Q: What does r2SCAN give for In3AlPAs3 [#160] (ε_[1-100] = +3%, uniaxial)?
A: The min. optical phonon freq. at Γ (imag. as negative) is 38.33 1/cm.

Q: What does r2SCAN give for MgGaAsO [#29]?
A: The low-frequency dielectric constant is 12.2.

Q: What does HSE06 give for LaY2NC2 [#164] (remark: without LO-TO splitting)?
A: The highest-frequency Γ mode without LO–TO splitting is 481 1/cm.

Task: estimate the PBEsol+DMFT result for Ta4CoSi [#97].
Answer: largest long-lived d-shell local moment in the paramagnetic state 0.154 Bohr magnetons, largest instantaneous d-shell magnetic moment 1.469 Bohr magnetons and quasiparticle mass enhancement 1/Z 1.068

Q: What does PBEsol+D3(BJ) give for MgTe [Fm-3m]?
A: The V/N is 25.0 Å³ per atom.
As measured, MgTe (P63mc) has a volume of 33.00 Å³/atom (diffraction).

Task: estimate the EAM (force field) result for TiTaCu [P4/nmm] (remark: without LO-TO splitting).
Answer: highest-frequency Γ mode without LO–TO splitting 243 1/cm

Q: What does HSE06 give for Li12Bi3Sb [Pm-3m]?
A: The calculated VBM–CBM gap is 0.83 eV.

Task: estimate the HSE06 result for MnS2 [R-3m].
Answer: calculated VBM–CBM gap 0.31 eV
In experiments on MnS2 (Pa-3), the band gap is 2.0 eV (approximate value quoted from Zhou et al.).